Simulation summary

As measured, MgO (Fm-3m) has a volume of 9.44 Å³/atom (diffraction). Within r2SCAN, magnesium oxide [Fm-3m, no. 225] is found to have a volume of 9.2 Å³ per atom.
WNi7 [Fm-3m, no. 225] (uniaxial [111] strain of +1.6%) was studied in PBEsol, where its volume equals 11.1 Å³ per atom.